Calculated properties

## cubic CaRaBaSeO6 [F-43m, No. 216]
vdW-DF2 results
mean atomic volume: 15 A^3/atom

## Cs2CaCd2S4 [C2/m]
PET-MAD-S 1.6 (machine-learned potential) results
mean atomic volume: 29 A^3/atom

## monoclinic SnHgCs2S4 [C2, No. 5]
r2SCAN results
mean atomic volume: 33 A^3/atom

## rhombohedral nickelous oxide [R-3m, No. 166]
r2SCAN results
mean atomic volume: 9 A^3/atom
experimental value: NiO (Fm-3m): volume 9.11 Å³/atom (diffraction)

## sinoite (disilicon dinitride oxide)
r2SCAN results
mean atomic volume: 12 A^3/atom
experimental value: volume 11.81 Å³/atom (diffraction)

## delafossite CuLaO2 [R-3m, No. 166], +3% uniaxial strain along [11-20]
MACE-MPA-0 (machine-learned potential) results
mean atomic volume: 19 A^3/atom
experimental value: unstrained CuLaO2 (R-3m): volume 18.10 Å³/atom (diffraction)

## orthorhombic ordered InAs0.8Sb0.2 [Imm2, No. 44]
vdW-DF3-opt2 results
mean atomic volume: 30 A^3/atom

## trigonal ZrWS2Se2 [P3m1, No. 156]
BEEF-vdW results
mean atomic volume: 23 A^3/atom

## orthorhombic NbTa2Si [Ama2, No. 40], +0.5% biaxial strain in the (010) plane
r2SCAN+rVV10 results
mean atomic volume: 17 A^3/atom

## orthorhombic B5PAs2Sb2 [Imm2, No. 44]
PET-OMat-S (machine-learned potential) results
mean atomic volume: 15 A^3/atom

## orthorhombic NiMgO2 [Pmmm, No. 47], -4.5% uniaxial strain along [001]
HSE06 results
mean atomic volume: 9 A^3/atom

## tetragonal Al4NSb3 [I-42m, No. 121], +4.5% uniaxial strain along [110]
r2SCAN+SOC results
mean atomic volume: 23 A^3/atom

## orthorhombic ordered GaP0.25As0.5Sb0.25 [Pmm2, No. 25]
PET-MAD-S 1.6 (machine-learned potential) results
mean atomic volume: 24 A^3/atom

## orthorhombic ordered CaZn2Si0.5Ge1.5 [Amm2, No. 38]
r2SCAN results
mean atomic volume: 19 A^3/atom

## rhombohedral ordered Hg0.25Zn0.75Se0.75Te0.25 [R3m, No. 160]
r2SCAN results
mean atomic volume: 26 A^3/atom

## rhombohedral Bi4Se3 [R-3m, No. 166]
vdW-DF3-opt2 results
mean atomic volume: 30 A^3/atom
experimental value: volume 30.08 Å³/atom (diffraction)